Computed values

r2SCAN gives tetragonal CuRh2O4 (I41/amd, #141) a V/N of 11 Å³/atom. Measurements on CuRh2O4 (I41/amd) find a volume of 10.76 Å³/atom (295 K, diffraction).

r2SCAN gives monoclinic FeAl3O6 (Pc, #7) a V/N of 9 Å³/atom.

HSEsol predicts that Li4AgI5 (I4/m) has a V/N of 26 Å³/atom.

r2SCAN predicts that trigonal BiPtOsO6 (P312, #149) has a V/N of 13 Å³/atom.

r2SCAN predicts that orthorhombic La4Y2OsCd2 (Immm, #71) has a V/N of 31 Å³/atom.

r2SCAN predicts that monoclinic Ag2Cu7O8 (C2/m, #12) has a V/N of 11 Å³/atom.

r2SCAN+U gives LiCoTiNbO6 (R3) a V/N of 10 Å³/atom.

r2SCAN gives rhombohedral W4Re2C5 (R-3m, #166) a V/N of 11 Å³/atom.

r2SCAN+rVV10 gives Cs2PtTe (P-3m1) a V/N of 41 Å³/atom.

PBE predicts that cubic K2MoCl6 (potassium hexachloromolybdate(IV)) (Fm-3m, #225) has a V/N of 28 Å³/atom. Measurements on K2MoCl6 (Fm-3m) find a volume of 26.55 Å³/atom (diffraction).

r2SCAN predicts that cubic V3NiH8 (Pm-3m, #221) (nonmagnetic calculation) has a V/N of 6 Å³/atom.

rev-vdW-DF2 predicts that tetragonal SnS (tin(II) sulfide) (P4/nmm, #129) has a V/N of 25 Å³/atom. Experiment gives SnS (Pnma) a volume of 24.31 Å³/atom (diffraction).

r2SCAN predicts that rhombohedral Ba2Ni3Pd12Ag2 (R-3m, #166) (nonmagnetic calculation) has a V/N of 17 Å³/atom.

r2SCAN predicts that tetragonal Sc2ZrAs2 (P4/mbm, #127) has a V/N of 20 Å³/atom.

r2SCAN+rVV10 predicts that Cs2PbHgF6 (R-3) has a V/N of 20 Å³/atom.

r2SCAN gives rhombohedral Zr3Te4S (R-3m, #166) a V/N of 28 Å³/atom.